First-principles data

compound; symmetry; case; method; remark; result; measured
TiPt2S3Se3; #8; -1.5% (001) biaxial strain; rVV10; -; lowest ω_opt(Γ) (< 0 if imaginary) -47.40 cm^-1; -
ScZn3AlO6; #160; -; rigid-ion Morse (force field); -; "C44 53.93 GPa; Hill-averaged Poisson ratio 0.355; longitudinal acoustic velocity (polycrystalline average) 7.202 km/s; polycrystalline shear wave velocity 3.417 km/s; Debye temperature from elastic constants 514.5 K"; -
Zr3S2Se4; #164; -; SCAN+rVV10; -; volume 24.8 Å³/atom; -
KCdP; #187; -; PET-OMat-S (machine-learned potential); without LO-TO splitting; highest optical phonon frequency at Γ 260 cm^-1; -
ZnInGaS4; I-4; on the lattice of ZnInGaSe4; DD-RSH-CAM; -; calculated band gap Eg 2.89 eV; -
MgCd4O5; #87; +2% (100) biaxial strain; DFT-HSE06; -; lowest ω_opt(Γ) (< 0 if imaginary) -102.4 cm^-1; -
Ta2V4CN2; #5; with the lattice vectors of Ta2Nb4CN2; AM05; -; DOS near EF (about ±0.2 eV) 0.619 states/eV per atom; -
Hg4SSe3; #47; -; DFT-PBEsol; -; "volumetric mass density 10.03 g/cm^3; mean NN distance 2.774 Å; lattice constant a 3.949 Å; unit-cell parameter b 5.683 Å; unit cell dimension c 7.901 Å; avg. NN distance at the Hg site (6 neighbors) 2.809 Å"; -
La2AuSi; #38; -; DFT-HSE06; -; "DOS near EF (about ±0.2 eV) 0.668 states/eV per atom; average electron speed at the Fermi level 3.084 10⁵ m/s"; -
LaNi3Zn2; #191; -; DFT-HSE06; -; DOS near EF (about ±0.2 eV) 0.302 states/eV per atom; -
ScAgSn; #186; -; WC; -; DOS near EF (about ±0.2 eV) 0.238 states/eV per atom; -
NbMnRuIr; F-43m; -0.5% biaxial strain in the (111) plane; DFT-HSE06; -; net magnetic moment μ 1.23 μB per atom; -
CdSiAsP; #24; with the lattice vectors of ZnSiAsP; DFT-r2SCAN; without LO-TO splitting; highest optical phonon frequency at Γ 538 cm^-1; -
η-AuSn4; #68; +1.6% (010) biaxial strain; DFT-r2SCAN; -; "lattice constant a 6.594 Å; unit-cell parameter b 11.78 Å; unit cell dimension c 6.638 Å; volumetric mass density 8.654 g/cm^3; mean NN distance 2.906 Å; distance from tin to the closest atom in its first coordination shell 2.906 Å"; "AuSn4 (Ccce): a = 6.547, b = 11.757, c = 6.496 Å (X-ray diffraction, on the paper's own axes); unstrained AuSn4 (η, PtSn4 type, Aea2): density 9.2 g/cm³"
CaYS2; #194; -; DFT-PBEsol; -; "DOS near EF (about ±0.2 eV) 0.335 states/eV per atom; GH 47.31 GPa; E_VRH 118.0 GPa; C11 133.8 GPa; C12 45.47 GPa; C13 50.36 GPa"; -
Sr2HfAlO6; #225; -; OFR2; -; volume 12.2 Å³/atom; -